Crystal & Space group & System & Functional & Remark & Result & measured \\
\hline
4H-SiC, doped with 10^20.4 cm⁻³ Al, grown at 2200 °C with anion share 1 & - & - & HSE06 defect energies in mass action & - & log₁₀ of the hole density in cm⁻³ 19.55; log₁₀(compensating charge density/cm⁻³) 17.87; thermodynamic supersaturation 0.0991 eV & - \\
TlZnCl$_3$ & Pnma & - & r²SCAN+rVV10 & - & net spin moment 0.00 μB per atom & - \\
CeMgNi4 & F-43m & - & r²SCAN+rVV10 & - & ΔE$_f$ -0.32 eV/atom & - \\
BaScSn & P4/nmm & - & PBE & - & density ρ 4.83 g/cm^3; signed distance to the hull of all other phases (positive above) 36 meV atom⁻¹; cohesion energy 3.64 eV/atom; density of states at the Fermi level 0.99 per eV per atom & - \\
Mg4Nb2O9 & P-3c1 & neutral O vacancy & r²SCAN & - & vacancy-induced Δμ$_{tot}$ 0.00 μB & - \\
cubic Laves phase NaAu$_2$ & - & - & PBEsol & - & ΔE$_f$ -0.32 eV/atom & - \\
KPd$_5$Pb$_3$ & P4/mmm & - & r²SCAN & - & net spin moment 0.00 μB per atom & - \\
AlB2-type NbB2 & P6/mmm & - & r²SCAN & - & ΔE$_f$ -0.76 eV/atom & formation enthalpy -60 kcal/mol (298 K) \\
BP doped with beryllium (10^19.65 cm⁻³) and nitrogen (10^15.4 cm⁻³) and annealed at 700 °C following growth at 1100 °C in 10^−1 bar of hydrogen with anion share 0.5 & - & - & VASP (PBEsol with hybrid band edges) & - & log₁₀ of the hole density in cm⁻³ 19.64; log₁₀(compensating charge density/cm⁻³) 17.46; log10 concentration at the solubility limit (at./cm³) 17.39; thermodynamic supersaturation 0.494 eV & - \\
La2PtIn & Fm-3m & - & PBE & - & density ρ 8.75 g/cm^3; signed distance to the hull of all other phases (positive above) 208 meV atom⁻¹; cohesion energy 4.73 eV/atom; density of states at the Fermi level 0.93 per eV per atom & - \\
α-lead orthovanadate & C2 & - & r²SCAN & - & ΔE$_f$ -2.08 eV/atom & Pb3V2O8 (P21/c): formation enthalpy -2374 kJ/mol (298 K) \\
Mg$_6$Zr$_2$H & P3m1 & - & r²SCAN & the magnetic order is undecided & net spin moment 0.00 μB per atom & - \\
GaN: GaN with 1 C, 1 Mg and 1 H added, and 2 Ga removed, in charge state +1, structure 8d2c77 & - & - & r²SCAN & - & relative energy (starting structure = 0) -2.47 eV & - \\
NiSi2 on Si, type B, 1/3 Ge in plane 1, doped to 2.5 × 10²⁰ cm⁻³ & - & - & PBEsol interface lineup with HSE06 bulk band edges including spin-orbit coupling & - & electron barrier height 0.743 eV & - \\
silicon (111) surface strained by −1.6% with hydrogen on two-thirds of its sites and iodine on the rest & - & - & PBEsol & - & ΔE$_{graft}$ -0.270 eV per site & - \\
ThCo$_2$Si$_2$ & I4/mmm & - & r²SCAN & - & ΔE$_f$ -0.74 eV/atom & - \\
InTeI & P2$_1$/c & - & r²SCAN+rVV10 & - & density ρ 5.24 g/cm^3; signed distance to the hull of all other phases (positive above) -27 meV atom⁻¹; cohesion energy 2.73 eV/atom & density 5.07 g/cm³ (monoclinic, experimental density, not X-ray) \\
PtHg2 & P4/mmm & - & PBE & - & ΔE$_f$ -0.08 eV/atom & formation enthalpy -44.4 kJ/mol (quoted) \\
Cs$_2$Sn$_2$O$_3$ & Pnma & - & r²SCAN & - & volume per atom 27.8 Å³ per atom & volume 26.63 Å³/atom (diffraction) \\
tetragonal tungsten disilicide & I4/mmm & - & r²SCAN & - & ΔE$_f$ -0.30 eV/atom & formation enthalpy -91.8 kJ/mol \\
ZnInIO$_6$ & P$\bar{3}$1c & - & r²SCAN+rVV10 & - & density ρ 6.47 g/cm^3; cohesion energy 3.65 eV/atom & - \\
+0.45%-strained Si with [Ga] = 4 × 10¹⁴ cm⁻³ & - & - & effective-mass theory with HSE06 parameters and dopant level & the next with an even envelope & next-level splitting 32.9 meV & - \\
PbCl$_2$F$_2$ & I4/mmm & - & r²SCAN+rVV10 & - & ΔE$_f$ -1.52 eV/atom & - \\
10^19.3 cm⁻³ Na-doped SnS from growth at 650 °C and anion share 1 & - & - & our DFT code (r²SCAN) & - & log₁₀ of the hole density in cm⁻³ 20.34; log₁₀(compensating charge density/cm⁻³) 14.79; log10 concentration at the solubility limit (at./cm³) 20.68; thermodynamic supersaturation -0.383 eV & - \\
TiC/HfO$_2$ (1.8 nm)/SiO$_2$ (0.7 nm) with 3 C in the oxygen plane & - & - & PBEsol & - & W$_{sep}$ 8.90 J/m² & - \\
SrNi$_4$Al & Cmmm & - & r²SCAN & - & density ρ 6.55 g/cm^3; signed distance to the hull of all other phases (positive above) 105 meV atom⁻¹; cohesion energy 4.19 eV/atom; density of states at the Fermi level 0.67 per eV per atom & - \\
Pd$_6$P & P4/mmm & (112) surface & r²SCAN & - & specific surface energy 1.37 J/m² & - \\
La3C2N2 & I4/mmm & - & r²SCAN+rVV10 & - & ΔE$_f$ -0.88 eV/atom & - \\
TiP-type zirconium monoarsenide & - & - & r²SCAN & - & volume per atom 20.5 Å³ per atom & volume 20.16 Å³/atom (diffraction) \\
zinc antimonate & P$\bar{3}$1m & - & r²SCAN & - & ΔE$_f$ -1.52 eV/atom & - \\
GaAs, doped with 10^16.4 cm⁻³ Be, grown at 500 °C with anion share 0.7 and 10^−1 bar of hydrogen, annealed at 400 °C & - & - & our DFT code (r²SCAN) & - & log₁₀ of the hole density in cm⁻³ 16.39; thermodynamic supersaturation -1.10 eV & - \\
rock-salt cobalt(II) oxide & - & - & r²SCAN+U & - & density ρ 6.43 g/cm^3; signed distance to the hull of all other phases (positive above) -86 meV atom⁻¹ & density 6.43 g/cm³ (cubic) \\